Crystal, Symmetry, Case, Theory, Compression modulus [GPa], measured
tetragonal GeO2, -, -, revPBE+D3, 217, "bulk modulus = 257.6 GPa (rutile structure, 298 K, adiabatic)"
GdVO4, "I41/amd, tetragonal", -, LDA, 145, "bulk modulus = 114.6 GPa (powder, ultrasonic measurements)"
garnet-type Co3Al2Si3O12, -, -, r2SCAN, 188, -
CeRhAs, "Pnma, orthorhombic", -, "revTPSS, Reuss's bound, as under hydrostatic pressure", 103, "bulk modulus = 70 GPa (250 K, synchrotron powder XRD in a diamond anvil cell to 2.5 GPa)"
orthorhombic Al2W3O12, -, -, "PBEsol, Reuss's bound at 300 K, on the crystal relaxed again in that", 56, -
K2NiF4-type Sr2RuO4, -, -, PBE, 136, -
Li2GeO3, "Cmc21, orthorhombic", -, optB86b-vdW, 73, -
γ-TiAl, P4/mmm, -, PBE, 114, "TiAl (γ, P4/mmm): bulk modulus = 110 GPa (298 K)"
alpha-SnSe, -, -, "AM05, Reuss's bound, as under hydrostatic pressure", 29, bulk modulus = 31 GPa (isothermal)
GaAs, -, -, "PET-OMat, Reuss's bound at 300 K, on a structure that the potential relaxed and DFT didn't", 58, bulk modulus = 75.3 GPa (293 K)
beta-Ga2O3, -, -, revPBE, 148, "bulk modulus = 185 GPa (β, 298 K, Voigt average of measured single-crystal stiffnesses)"
MgAl2O4 spinel, Fd-3m, -, r2SCAN, 201, "bulk modulus = 195 GPa (spinel, isothermal)"
rock-salt CsH, Fm-3m, -, vdW-DF2, 10, "bulk modulus = 8 GPa (powder, high-pressure X-ray diffraction)"
Be3Mn4Si3O12S, "P-43n, cubic", -, "PBEsol, Reuss's bound at 300 K, on the crystal relaxed again in that", 114, "bulk modulus = 111 GPa (helvite, single crystal, single-crystal compression)"
szomolnokite (FeSO4·H2O), -, -, "optB88-vdW, Reuss's bound, as under hydrostatic pressure", 50, bulk modulus = 45.2 GPa (high-pressure XRD)
rhombohedral Sb, R-3m, -, "RPBE, Reuss's bound, as under hydrostatic pressure", 20, bulk modulus = 42 GPa (trigonal)
chalcopyrite CdGeAs2, -, -, optB88-vdW, 54, bulk modulus = 69.7 GPa
Fe7C3, "Pnma, orthorhombic", -, "r2SCAN, Reuss's bound at 300 K", 227, "Fe7C3 (phase not stated): bulk modulus = 186 GPa (300 K, ferromagnetic, powder X-ray diffraction)"
CuCrO2, R-3m, -, "r2SCAN, Reuss's bound, as under hydrostatic pressure", 160, "bulk modulus = 156.7 GPa (powder, high-pressure X-ray diffraction)"
CaF2, Fm-3m, -, BEEF-vdW, 69, bulk modulus = 82 GPa
wurtzite GaN, P63mc, on the r2SCAN structure, RPA, 196, bulk modulus = 195 GPa (wurtzite)
rock-salt BaSe, Fm-3m, -, HSEsol, 41, bulk modulus = 43 GPa (high-pressure x-ray diffraction)
antifluorite Na2S, -, -, LAK, 33, "bulk modulus = 49.4 GPa (antifluorite, isothermal, literature value used as model input)"
pyrite-type MnS2, -, -, r2SCAN+rVV10, 68, "bulk modulus = 65.9 GPa (pyrite, powder, 300 K, synchrotron XRD in diamond anvil cell)"
Au, Fm-3m, -, vdW-DF3-opt2, 156, bulk modulus = 165 GPa (typical value)
beta1-Ni3Si, -, -, vdW-DF3-opt2, 223, -
rock-salt TiC, Fm-3m, -, vdW-DF-cx, 264, "bulk modulus = 242 GPa (NaCl structure, from elastic constants)"
rock-salt CaSe, "Fm-3m, cubic", -, PBEsol, 52, bulk modulus = 51 GPa
skutterudite CeFe4P12, -, -, rev-vdW-DF2, 163, "bulk modulus = 162 GPa (filled skutterudite, high-pressure X-ray diffraction)"
scheelite-type PbWO4, "I41/a, tetragonal", -, AM05, 68, "bulk modulus = 64 GPa (scheelite type, 298 K, K' fixed at 4)"
karrooite (MgTi2O5), Cmcm, -, r2SCAN, 178, "bulk modulus = 167 GPa (single crystal, high-pressure single-crystal X-ray diffraction to 8 GPa)"
NdPO4, P21/c, -, r2SCAN+D4, 130, bulk modulus = 127 GPa (polycrystal)